Computed values

We ran optB88-vdW//rev-vdW-DF2 on the (111) facet of TiSi (space group Pnma) (outer planes as cut: Ti/Si/Ti/Si at depths of 0.0/0.3/0.4/1.0 Å, axes: 6.5 × 3.6 × 5.0 Å) (remark: not checked against measurements) and found that its workfunction is 3.96 eV.
When the (100) facet of PdAl (space group P2_13) (outer planes as cut: AlPd/AlPd/Pd/Al at depths of 0.0/1.0/2.4/2.5 Å) is calculated with rev-vdW-DF2 (remark: not checked against measurements), the workfunction is 4.54 eV.
When the (111) facet of RhAl (space group Pm-3m) (outer planes as cut: Rh/Al/Rh/Al at depths of 0.0/0.9/1.7/2.6 Å) is calculated with optB88-vdW//rev-vdW-DF2 (remark: not checked against measurements), the workfunction is 4.92 eV.
We ran optB88-vdW//rev-vdW-DF2 on the (011) facet of TiSi2 (space group Fddd) (outer planes as cut: Si2/Ti2/Si2/Si2 at depths of 0.0/1.0/1.9/3.0 Å, axes: 4.8 × 8.3 × 8.5 Å) (remark: not checked against measurements) and found that its workfunction is 5.04 eV. Measurements on TiSi2 (Fddd) find a work function of 4.53 eV (photoemission in ultrahigh vacuum).
When the (100) surface of IrSi (space group Pnma) (outer planes as cut: Si/Ir2/Si/Si at depths of 0.0/1.0/2.0/2.8 Å, axes: 5.6 × 3.3 × 6.3 Å) is calculated with optB88-vdW//rev-vdW-DF2 (remark: not checked against measurements), the workfunction is 5.14 eV. In the lab, IrSi (Pnma) shows a work function of 5.08 eV (photoemission in UHV).
When the (901) surface of Mo (space group Im-3m) (unreconstructed, vicinal to (100)) is calculated with DFT (PBEsol) (remark: not checked against measurements), the workfunction is 3.95 eV. Experimentally, Mo (bcc, Im-3m) has a work function of 4.3 eV (polycrystal).
When the (10-11) facet of TaSi2 (space group P6_422) (outer planes as cut: TaSi/Ta/TaSi/Si at depths of 0.0/0.6/1.2/1.7 Å) is calculated with rev-vdW-DF2 (remark: not checked against measurements), the workfunction is 4.31 eV. Experimentally, TaSi2 (P6422) has a work function of 4.75 eV.
We ran LDA on rescaled PBEsol geometries on the (223) facet of Al (space group Fm-3m) (unreconstructed, vicinal to (111)) (remark: not checked against measurements) and found that its workfunction is 4.29 eV. Experiment gives Al (fcc, Fm-3m) a work function of 4.08 eV.
We ran DFT (PBEsol) on N/Ru(0001) at 0.25 ML coverage (remark: the added element's arrangement is assumed) and found that its workfunction is 5.39 eV.
We ran RPBE//rev-vdW-DF2 on the (211) facet of WSi2 (space group I4/mmm) (outer planes as cut: W/Si/Si/W at depths of 0.0/0.5/0.9/1.4 Å, axes: 3.2 × 3.2 × 7.9 Å) (remark: not checked against measurements) and found that its workfunction is 3.68 eV. Experimentally, WSi2 (I4/mmm) has a work function of 4.62 eV.
When the (111) facet of HfSi (space group Pnma) (outer planes as cut: Hf/Si/Si/Hf at depths of 0.0/0.7/1.0/1.7 Å, axes: 6.9 × 3.8 × 5.2 Å) is calculated with r2SCAN+rVV10//rev-vdW-DF2 (remark: not checked against measurements), the workfunction is 3.44 eV.
We ran DFT (r2SCAN) on brittle cleavage along a (111) sheet of Re solutes occupying Cu lattice sites in Cu (space group Fm-3m) (4.52 Re per nm² or 1 per 4 primitive cells of the plane, neutral cell, cut between atomic planes 2.06 Å apart, with Re on the relaxed surface after cleaving) and found that its workfunction (of the face with Re) is 5.03 eV.